DFT results

Q: What does CHGNet 0.3.0 (machine-learned potential) give for AlB2-type ScB2 (-0.8% biaxial strain in the (10-10) plane)?
A: The cell volume per atom is 10.0 A^3/atom.
Experimentally, unstrained ScB2 (P6/mmm) has a volume of 10.08 Å³/atom (diffraction).

Q: What does DFT-PBEsol give for LaGe2 (P6/mmm)?
A: The cell volume per atom is 23.2 A^3/atom.

Task: estimate the DFT-PBEsol result for ZnPbS2 (P63mc, no. 186).
Answer: cell volume per atom 25.5 A^3/atom

Task: estimate the PET-OMAD-S (machine-learned potential) result for rutile SnO2 (P42/mnm, no. 136) (-4.5% biaxial strain in the (001) plane).
Answer: cell volume per atom 11.5 A^3/atom
Measurements on unstrained SnO2 (P42/mnm) find a volume of 11.92 Å³/atom (diffraction).

Task: estimate the r²SCAN+D3(BJ) result for ordered ZnS0.5Se0.5 (P-4m2, no. 115).
Answer: cell volume per atom 20.7 A^3/atom

Q: What does rev-vdW-DF2 give for B11 AuTi (P4/nmm, no. 129)?
A: The cell volume per atom is 16.8 A^3/atom.
Experiment gives AuTi (Pm-3m) a volume of 17.23 Å³/atom (diffraction).

Q: What does DFT-PBEsol give for SrCa3Te4 (Pm-3m)?
A: The cell volume per atom is 32.5 A^3/atom.

Task: estimate the PET-OMAD-S (machine-learned potential) result for full-Heusler SnNi2Zr.
Answer: cell volume per atom 15.1 A^3/atom
Measurements on it find a volume of 15.38 Å³/atom (diffraction).